VCrBeB2 [P42/mnm] | DFT-r2SCAN | density: 5.10 g/cm³ | energy above competing phases: 124 meV/atom | cohesive energy: 5.34 eV/atom | states at Fermi level: 0.40 per eV per atom
K3W2Cl9 [P63/m] | HSEsol | volume: 26 Å³/atom; vs experimental value: volume 25.86 Å³/atom (diffraction)
Rb2SiF6 [P-3m1] | DFT-r2SCAN | energy of formation: -3.4 eV/atom; vs experimental value: Rb2SiF6 (Fm-3m): formation enthalpy -2838 kJ/mol, or -3.268 eV/atom (single crystal, 298 K)
Fe3CrO6 [R-3] | DFT-HSE06 | largest atomic moment: 3.96 μB | magnetisation: 0.23 T | lead of parallel spins over the best other order: -188 meV per magnetic atom